DFT results

crystal & space group & case & theory & remark & result & experiment \\
\hline
Ta8Hg & I4/mmm & - & PET-OMat-S (machine-learned potential) & - & formation energy 0.08 eV/atom & - \\
BaSrAu4Ag2Zn4 & C2/m & at 6 GPa & LDA & - & density of states within about 0.4 eV of the Fermi level 0.346 states/eV per atom & - \\
TiW2Ir & P42/mmc & on the lattice of TiV2Ir & HSE06 & - & calculated band gap 0.00 eV & - \\
Si2N2O & Cmc21 & - & PBEsol & - & bulk modulus 125 GPa & - \\
Cd$_2$HgMgSe$_4$ & I$\bar{4}$2m, #121 & (001) in-plane biaxial strain of +1.2% & HSE06 & without LO-TO splitting & highest zone-center phonon 271 cm-1 & - \\
Ga2Al2P3Sb & Cm & - & GFN1-xTB (tight binding) & - & shear modulus (Hill average) 33.91 GPa; Young's modulus (Hill average) 87.43 GPa; highest zone-centre vibration of the computed cell 422.2 cm⁻¹; Poisson's ratio (Hill average) 0.289; Vickers hardness (empirical estimate) 5.120 GPa; longitudinal speed of sound in a polycrystal 5.556 km/s & - \\
Ti3CuZn2 & P4/mmm & - & PBEsol+SOC & - & density of states within about 0.2 eV of the Fermi level 1.228 states/eV per atom; largest spin moment on one atom 0.251 μB; largest orbital moment on one atom, in size 0.005 μB & - \\
Pt2Te2SeS & #6 & - & PET-OMat-S (machine-learned potential) & without LO-TO splitting & highest zone-center phonon 252 cm-1 & - \\
B$_2$BaO$_6$Y & R$\bar{3}$, #148 & constrained to the BaScB$_2$O$_6$ lattice & r²SCAN & - & lowest optical phonon at the zone centre (negative if imaginary) -71.69 cm⁻¹ & - \\
Br$_5$I$_3$O$_2$W$_2$ & P1, #1 & - & rVV10 & - & highest zone-centre vibration of the computed cell 812.2 cm⁻¹ & - \\
Zr2CSb & P63/mmc & - & OFR2 & - & formation energy -0.93 eV/atom & - \\
CaPtAl3 & I4mm & - & PET-OMAD-S (machine-learned potential) & - & bulk modulus 78 GPa & - \\
AsCa$_2$ClMg$_2$S$_2$ & Imm2, #44 & - & r²SCAN+D3(BJ) & - & electron effective mass 0.46 m_e & - \\
Mg$_2$Pb$_2$S$_3$Se & Pmm2, #25 & - & HSE06 & - & calculated smallest direct gap 1.438 eV & - \\
C$_2$LiS$_2$ & C2/m, #12 & - & vdW-DF3-opt1 & without LO-TO splitting & highest zone-center phonon 1463 cm-1 & - \\
Pt$_3$SSe$_2$Te$_3$ & P3m1, #156 & - & rVV10 & doubtful & density of states within about 0.2 eV of the Fermi level 0.353 states/eV per atom & - \\
Cd$_2$CsGaSe$_4$ & I$\bar{4}$2m, #121 & - & PBEsol & - & elastic Debye temperature 117.5 K & - \\
CsS$_2$Sc & P6$_3$/mmc, #194 & ε_[1$\bar{1}$00] = -4.5%, uniaxial & HSE06 & - & calculated band gap 2.35 eV & - \\
Cu$_3$Ni & Cmmm, #65 & - & RPA@r²SCAN & - & formation energy 0.00 eV/atom & - \\
AgAl$_3$Ti$_2$ & P3m1, #156 & - & PBEsol & - & volume 16.4 Å³/atom & - \\
AgGe2SiP4 & Fmm2 & - & SevenNet-0 (machine-learned potential) & doubtful: it relaxed to a cell whose proportions differ from the given one's by over 8% & bulk modulus 56 GPa & - \\
NaBO2 & Cmc21 & -1.5% uniaxial strain along [010] & r²SCAN & without LO-TO splitting & highest zone-center phonon 1468 cm-1 & - \\
Al$_4$IrRh$_2$ & Cmmm, #65 & - & PBEsol & - & formation energy -0.88 eV/atom & - \\
B$_2$Co$_3$Sc & P6/mmm, #191 & ε_[11$\bar{2}$0] = +1%, uniaxial & r²SCAN+rVV10 & - & volume 10.0 Å³/atom & unstrained B2Co3Sc (P6/mmm): volume 10.23 Å³/atom (diffraction) \\
Ru & Pm$\bar{3}$n, #223 & - & r²SCAN & - & lowest optical phonon at the zone centre (negative if imaginary) 29.82 cm⁻¹ & - \\
Cu$_3$Se$_3$TeV & R3m, #160 & - & PET-OMAD-S+D3(BJ) (machine-learned potential) & - & formation energy -0.29 eV/atom & - \\
C$_2$Ga$_2$NbZr$_3$ & P3m1, #156 & - & PBEsol & - & resistivity at 300 K 41.4 μΩ cm & - \\
CuF$_2$Li & R$\bar{3}$m, #166 & - & DD-r²SCANH & - & calculated smallest direct gap 5.771 eV & - \\
O$_9$PbSi$_4$ & C2, #5 & - & HSE06 & - & calculated band gap 4.90 eV & - \\
BiCsF$_6$Zn & P312, #149 & - & r²SCAN & - & lowest optical phonon at the zone centre (negative if imaginary) -57.53 cm⁻¹; mean electronic relative permittivity 2.208; long-wavelength refractive index (mean over directions) 1.486; birefringence (extraordinary less ordinary index) -0.081 & - \\
A7 Sb & - & (10$\bar{1}$0) in-plane biaxial strain of +3% & HSE06 & - & volume 32.4 Å³/atom & unstrained Sb (R-3m): volume 29.99 Å³/atom (78 K, diffraction) \\
Ag$_2$BeSiTe$_4$ & I$\bar{4}$2m, #121 & - & r²SCAN & - & density 5.608 g/cm³; mean distance to the nearest neighbour 2.578 Å; lattice constant a 5.869 Å; lattice constant c 13.12 Å; mean distance from the Si site to its 4 nearest neighbours 2.559 Å & - \\